According to PBEsol, nitrogen substituting for oxygen (next to 1 Ge and 2 Si) in ordered Ge0.5Si0.5O2 (space group Cmmm, no. 65) (25% N doping, +1% biaxial strain in the (001) plane ({001} in the parent tetragonal cell)) (remark: doubtful) has a highest spin moment of any atom of 0.306 μB. According to LDA+U, NiO (space group Fm-3m) (remark: not the ground state) has a highest spin moment of any atom of 1.771 μB. As measured, it has an ordered moment of 1.9 μB (rhombohedrally distorted rocksalt, antiferromagnetic, for Ni, 7.7 K, neutron powder diffraction).